First-principles data

crystal  space group  system  method  remark  result  experimental value
Zn5SeTe4  I-4m2  -  LDA  -  theoretical band gap 0.89 eV  -
Au1 In1 Pd1  No. 12  -  r²SCAN+SOC  -  DOS within ~0.2 eV of E$_F$ 0.359 states/eV per atom  -
Cs2BaSn2Te4  C2/m  -  r²SCAN  -  softest optical mode frequency at q = 0 (negative if unstable) 33.39 cm⁻¹  -
Gd2 O7 Si2  No. 12  at 20 GPa  r²SCAN  -  magnetic moment 1.27 μB/atom  -
Ga2 In1 Mg2 Ru1  No. 12  -  HISS  -  theoretical band gap 0.00 eV  -
wurtzite InAs  P63mc  -1.6% uniaxial strain along [0001]  HSE06  -  theoretical band gap 0.53 eV  InAs (wurtzite, P63mc): band gap = 0.48 eV (nanostructure, 10 K, polarized photocurrent spectroscopy)
Ti3RuNiCu  P4mm  -  PBEsol  -  DOS within ~0.4 eV of E$_F$ 1.042 states/eV per atom; frequency of the highest optical mode at Γ in the computed cell 297.4 cm⁻¹  -
B1 Se1  No. 166  -  rev-vdW-DF2  without LO-TO splitting  ω$_{max}$(Γ) 1027 cm⁻¹  -
delafossite AgInO$_2$  No. 166  -  r²SCAN  -  a 3.290 angstrom; lattice parameter c 18.96 angstrom; theoretical density 7.137 g/cc; mean nearest-neighbour (NN) spacing 2.108 angstrom; mean interatomic distance between indium and its 6 nearest neighbouring atoms 2.184 angstrom  a = 3.277, c = 18.887 Å (3-layer polytype, powder XRD)
Co2 Ge1 Si2  No. 164  same cell size and shape as Co$_2$Ga$_2$Ge  r²SCAN  -  room-temperature resistivity 51.6 μΩ-cm  -
Na2 Rb1 Se4 Ta1  No. 121  -  LC-ωPBE+SOC  -  theoretical band gap 7.58 eV  -
CoCu2In2  P3m1  at 4 GPa  r²SCAN  doubtful  magnetic moment 0.28 μB/atom  -
fluorite-type SnO$_2$  -  -  r²SCAN  -  formation energy -1.59 eV per atom  SnO2 (tetragonal, P42/mnm): formation enthalpy = -577.63 kJ/mol (298 K)
Ag1 Al1 F6 Rb1  No. 5  -  HSE06  -  theoretical band gap 0.00 eV  -
Hg5 Se2 Te4 Zn1  No. 156  -  vdW-DF-C09  -  mean atomic volume 31.0 Å³/atom  -
As4 O2 S1 Se3  No. 1  -  rVV10  -  m$_e$* 0.23 mₑ  -
In1 Ni1 Pd1 Sc1  No. 216  -  r²SCAN  -  theoretical density 8.262 g/cc; mean nearest-neighbour (NN) spacing 2.768 angstrom; a 6.392 angstrom; average distance from the Ni site to its 12 nearest neighbors 2.911 angstrom  -
Al2 Se5  No. 12  -3% uniaxial deformation along [010]  rVV10  -  softest optical mode frequency at q = 0 (negative if unstable) 41.68 cm⁻¹  -
Al1 Nb1 Pt2  No. 123  -  PET-OMAD-S (machine-learned potential)  -  elastic modulus C$_{44}$ 125.3 GPa; Hill-averaged Poisson ratio 0.325; longitudinal sound speed in the polycrystalline material 4.820 km/s; polycrystalline shear wave velocity 2.454 km/s; Debye temperature from elastic constants 332.2 K  -
Al1 Rh1 W2  No. 139  same cell size and shape as W$_2$RhCo  SOGGA  -  DOS within ~0.2 eV of E$_F$ 0.667 states/eV per atom; mean Fermi velocity ⟨v$_F$⟩ 4.297 10⁵ m/s  -
NaTlCaS2  C2/m  -  r²SCAN  -  softest optical mode frequency at q = 0 (negative if unstable) 21.63 cm⁻¹; mean electronic dielectric constant ε$_∞$ 5.438; directionally averaged long-wavelength refractive index 2.332  -
Ag1 Cu1 Sc2 Se4  No. 121  -  PET-MAD-S 1.6+D3(BJ) (machine-learned potential)  -  softest optical mode frequency at q = 0 (negative if unstable) 15.83 cm⁻¹  -
Br3 Ca1 I3 In2 Pb1  No. 1  -  LDA  doubtful: it relaxed to a cell whose proportions differ from the given one's by over 8%  mean atomic volume 36.2 Å³/atom  -
Sc1 Se1  No. 194  -  r²SCAN  -  theoretical density 4.963 g/cc; mean nearest-neighbour (NN) spacing 2.749 angstrom; a 3.810 angstrom; lattice parameter c 6.598 angstrom; average distance from the Se site to its 6 nearest neighbors 2.749 angstrom  -